formula	symmetry	case	theory	remark	result	experiment
MgZnSSe	P4/mmm	-	HSE06	-	N(E) within ~0.2 eV of EF 0.049 states/eV per atom	-
TlGaSSe	P63mc	+2.4% biaxial strain in the (0001) plane	PET-MAD-S 1.6+D3(BJ) (machine-learned potential)	-	softest optical mode frequency at q = 0 (negative if unstable) 18.70 cm-1	-
PtHfSr	No. 129	-	PBEsol	-	atomic volume 26 Å³/atom	-
low-cristobalite aluminium orthophosphate	No. 20	-	PET-MAD-S 1.6 (machine-learned potential)	-	atomic volume 15 Å³/atom	AlPO4 (P3121): volume 12.89 Å³/atom (diffraction)
Zn3MgNa2Rb2As4	No. 42	3 GPa	PET-OMat-S+D3(BJ) (machine-learned potential)	-	softest optical mode frequency at q = 0 (negative if unstable) 73.41 cm-1	-
LaMg3	No. 221	-	WC	-	atomic volume 27 Å³/atom	LaMg3 (Fm-3m): volume 26.16 Å³/atom (diffraction)
Mo3W	No. 71	-	r2SCAN	-	resistivity ρ at 300 K 6 μΩ·cm	-
CuAgB2O4	C2	-	RS-DDH	-	calculated band gap 4.5 eV	-
V5Au	Cmmm	-	r2SCAN	-	atomic volume 14 Å³/atom	-
BiSc2KO6	No. 146	8 GPa	r2SCAN+D3(BJ)	-	static dielectric constant 12	-
Bi2Ag2RbNaK2	No. 6	-	PBEsol	-	Hill-averaged shear modulus GH 8.49 GPa; polycrystalline Young's modulus (Hill) 22.00 GPa; maximum zone-centre vibrational frequency of the computational cell 173.1 cm-1; K3RbAg2Bi2–Na3RbAg2Bi2 mixing energy (Pm endmembers as reference) 2.479 meV atom⁻¹; νH 0.296; polycrystalline longitudinal sound velocity 2.406 km/s	-
Co2RuSi2	I4/mmm	+2% biaxial strain in the (001) plane	PET-OMat-S (machine-learned potential)	-	softest optical mode frequency at q = 0 (negative if unstable) -66.01 cm-1	-
titanium monoaluminide (TiAl)	No. 227	-	LDA	doubtful	atomic volume 15 Å³/atom	-
Zr3BC3	No. 123	-	BLYP	-	enthalpy of formation -0.9 eV/atom	-
ScAg2BO4	No. 82	constrained to the Ag2AlBO4 lattice	WC	-	calculated min. direct gap 1.353 eV	-
IrCo3Nb4	No. 139	-1.5% [110] uniaxial strain	r2SCAN	without LO-TO splitting	top zone-centre optical mode 274 cm-1	-
Mg7CaSeSTe6	No. 6	-	PBEsol	-	K0 38 GPa	-
Y2MgGeN4	No. 121	-	r2SCAN	-	atomic volume 15 Å³/atom	-
Au2CaSi	No. 166	-	PET-MAD-S 1.6 (machine-learned potential)	without LO-TO splitting	top zone-centre optical mode 247 cm-1	-
Cd3Mg3Se5Te	No. 156	-1.6% [0001] uniaxial strain	r2SCAN	-	softest optical mode frequency at q = 0 (negative if unstable) 21.87 cm-1	-
Sr3S2Te	No. 164	-	PET-OMAD-S (machine-learned potential)	-	softest optical mode frequency at q = 0 (negative if unstable) 76.71 cm-1; isotropic average of the lattice thermal conductivity tensor at room temperature 3.758 W m-1 K-1; lattice thermal conductivity perpendicular to the c axis at room temperature 3.815 W m-1 K-1; lattice contribution to the c-axis thermal conductivity at room temperature 3.644 W m-1 K-1; Tr(κL)/3 at room temperature with zero isotopic mass variance 3.796 W m-1 K-1	-
Mo4W2TaAg	No. 123	-	PBEsol	-	K0 258 GPa	-
cobalt cyanamide (CoCN2)	No. 194	-	PET-OMAD-S (machine-learned potential)	-	atomic volume 9 Å³/atom	-
AuLaSrSTe2	No. 63	-	r2SCAN+rVV10	doubtful	CBM effective mass 0.45 mₑ	-
PtRh2Pd	No. 119	-	TM	-	atomic volume 14 Å³/atom	-
Au8TaSc	No. 83	-	PBEsol	-	atomic volume 17 Å³/atom	-
zircon-type lutetium(III) phosphate	No. 141	-1.5% [001] uniaxial strain	HSE06	-	calculated min. direct gap 8.124 eV	unstrained LuPO4 (I41/amd): optical gap 8.6 eV (host exciton creation energy)
NiAu5	No. 123	constrained to the Pt5Ni lattice	r2SCAN+SOC	-	calculated band gap 0.0 eV	-
Cs3Au2Br	Immm	-	HSE06	-	enthalpy of formation -0.8 eV/atom	-
antimony chloride oxide (SbOCl)	No. 129	-	HSE06+D3	-	calculated min. direct gap 3.837 eV	-
Sn2InNi3	No. 191	-	PBEsol	-	atomic volume 17 Å³/atom	-
CdRb2FCl3	No. 71	-	LDA	-	hole effective mass mh* harmonically averaged over directions 0.925 mₑ	-